Simulation summary

compound & symmetry & system & method & result & measured \\
\hline
mercury thiogallate & P$\bar{4}$2m & - & GGA-PBE & compression modulus 43 GPa & HgGa2S4 (defect chalcopyrite, I-4): bulk modulus 48.1 GPa (powder, high-pressure experiment) \\
ZrTiCu2 & Amm2 & -1.6% biaxial strain in the (100) plane & optB86b-vdW & theoretical band-gap energy 0.00 eV & - \\